PBE predicts that NiAuSn<sub>8</sub> (space group C222) (+2% biaxial strain in the (001) plane) has a calculated bandgap of 0.00 eV. PBE+D3(BJ) predicts that MgSn<sub>2</sub>Zn<sub>3</sub>O<sub>6</sub> (space group Pmm2) (at 6 GPa) has a lattice parameter along the a axis of 3.035 Å, a cell length b of 15.15 Å, a cell parameter along the c axis of 3.087 Å, a mass per unit volume of 6.480 g/cm3, an average nearest-neighbor distance of 2.109 Å and a mean distance d<sub>avg</sub> of the 4 nearest atoms from the Mg site of 2.164 Å. r2SCAN+D3(BJ) predicts that a sheet of CaZnCl4 (on the lattice of CaCdCl4) has a VBM depth below vacuum of 8.17 eV. PBE predicts that Ta2Nb2C2TeS (space group Pmm2) has an atomic volume of 14.9 Å³ per atom. HSE06 gives WCrS2Se2 (space group P3m1) (-3% biaxial strain in the (0001) plane, other dimensions held) a calculated bandgap of 0.96 eV. GW (G0W0 from LDA) predicts that ordered MgS<sub>0.5</sub>Se<sub>0.5</sub> (space group P-4m2) (+2% biaxial strain in the (001) plane) has a calculated E<sub>g</sub> (direct) of 4.097 eV. SevenNet-0 (machine-learned potential) predicts that NbGeSb (space group P4/nmm) (+1.5% uniaxial strain along [110]) has an atomic volume of 19.6 Å³ per atom. LDA gives GeBiGa<sub>3</sub>Te<sub>7</sub> (space group P3m1) (on the lattice of GeBiSb3Te7) an average DOS within approximately ±0.4 eV of the Fermi level of 0.398 states/eV per atom. PBE predicts that Dy<sub>2</sub>Cr<sub>3</sub>Mn<sub>9</sub>Ge<sub>12</sub> (space group P2) has a lattice parameter along the a axis of 5.151 Å, a cell length b of 16.37 Å, a cell parameter along the c axis of 5.177 Å and a conventional unit cell angle β of 119.8 degrees. In the lab, unstrained CaB6 (Pm-3m) shows a band gap of 1.0 eV (at X point, approximate, ARPES). r2SCAN+D3(BJ) predicts that calcium hexaboride (space group Pm-3m) (-1.5% uniaxial strain along [001]) has a calculated bandgap of 0.00 eV. PBEsol gives Mn<sub>2</sub>PCl (space group P3m1) (remark: not the ground state) an atomic volume of 16.1 Å³ per atom. SevenNet-0 (machine-learned potential) gives MnVSb<sub>2</sub> (space group P-3m1) an atomic volume of 20.4 Å³ per atom. r2SCAN predicts that face-centered cubic ruthenium metal has an average DOS within approximately ±0.2 eV of the Fermi level of 1.038 states/eV per atom and an average v<sub>F</sub> of 7.068 10⁵ m/s. PET-MAD-S 1.6 (machine-learned potential) gives AlB<sub>4</sub>Sb<sub>5</sub> (space group R3m) a modulus of rigidity (Hill average) of 56.84 GPa, a polycrystalline Young's modulus (Hill) of 139.5 GPa, an elastic tensor component C<sub>11</sub> of 160.0 GPa, an elastic tensor component C<sub>12</sub> of 37.42 GPa, an elastic tensor component C<sub>13</sub> of 43.54 GPa and an elastic tensor component C<sub>33</sub> of 202.1 GPa. SevenNet-0+D3(BJ) (machine-learned potential) predicts that MgCdZn<sub>2</sub>O<sub>4</sub> (space group P3m1) (+1.5% uniaxial strain along [11-20]) has an atomic volume of 13.2 Å³ per atom. SevenNet-0 (machine-learned potential) gives RuCoNiSi<sub>6</sub> (space group I4mm) a modulus of rigidity (Hill average) of 13.70 GPa, a polycrystalline Young's modulus (Hill) of 39.91 GPa, an elastic tensor component C<sub>11</sub> of 168.2 GPa, an elastic tensor component C<sub>12</sub> of 138.1 GPa, an elastic tensor component C<sub>13</sub> of 152.4 GPa and an elastic tensor component C<sub>33</sub> of 185.6 GPa. PET-MAD-S 1.6 (machine-learned potential) gives lithium trisulfide (space group Cmc2<sub>1</sub>) a lowest optical phonon frequency at Γ (imaginary shown as negative) of 64.12 cm⁻¹. PBEsol predicts that Na6AsBi (space group P-6m2) has a calculated bandgap of 0.00 eV. PBEsol gives a 2D sheet of BiAs<sub>3</sub>Se<sub>3</sub>Te<sub>3</sub> a calculated E<sub>g</sub> (direct) of 0.812 eV. r2SCAN+rVV10 predicts that SnGe<sub>3</sub>Se<sub>2</sub>Te<sub>2</sub> (space group Pm) has an atomic volume of 27.0 Å³ per atom. WC gives Fe3GaB (space group Pm-3m) (on the lattice of Fe3GaN) a net magnetic moment μ of 0.79 μB/atom. PET-OMat-S (machine-learned potential) predicts that TaReTe4 (space group P-6m2) (remark: doubtful: it includes the strain energy of another functional's geometry) has a formation energy from the elements of -0.09 eV per atom. In experiments on TiFeO3 (R-3), the ordered moment is 4 μB (for Fe, approximate, neutron diffraction). PBE predicts that orthorhombic perovskite TiFeO<sub>3</sub> has a highest spin moment of any atom of 3.583 Bohr magnetons. LDA gives ScNaH2F2 (space group R3m) (remark: doubtful: it includes the strain energy of another functional's geometry) a formation energy from the elements of -2.06 eV per atom. SevenNet-l3i5 (machine-learned potential) gives Rh<sub>2</sub>Cu<sub>3</sub>Al<sub>3</sub> (space group P-6m2) a modulus of rigidity (Hill average) of 28.05 GPa, a polycrystalline Young's modulus (Hill) of 78.76 GPa, an elastic tensor component C<sub>11</sub> of 195.3 GPa, an elastic tensor component C<sub>12</sub> of 137.7 GPa, an elastic tensor component C<sub>13</sub> of 84.55 GPa and an elastic tensor component C<sub>33</sub> of 230.4 GPa. r2SCAN predicts that HfZrTi2O8 (space group C222) (-3% uniaxial strain along [010]) has an elastic strain energy of 5.258 meV/atom and an axial stress under uniaxial loading (tensile positive) of -4.223 GPa. As measured, LaAlO3 (R-3c) has a band gap of 5.6 eV (single crystal, optical measurement). WC gives cubic LAO a calculated E<sub>g</sub> (direct) of 3.531 eV. LDA predicts that B4P3N (space group P-43m) has a calculated bandgap of 0.59 eV. optB88-vdW predicts that WHfS3Se (space group P3m1) (on the lattice of WTiS3Se) has an average DOS within approximately ±0.2 eV of the Fermi level of 0.231 states/eV per atom. PET-OMAD-S (machine-learned potential) predicts that YAlN<sub>2</sub> (space group Ima2) has an atomic volume of 14.0 Å³ per atom. PBEsol gives ordered Ge<sub>1.5</sub>Si<sub>1.5</sub>N<sub>4</sub> (space group P-6) (-3% biaxial strain in the (0001) plane) an ε<sub>⊥</sub> (normal to the (0001) plane) of 1.465 %. rigid-ion Morse (force field) gives Zr<sub>2</sub>GeSiO<sub>8</sub> (space group P3m1) an atomic volume of 25.0 Å³ per atom.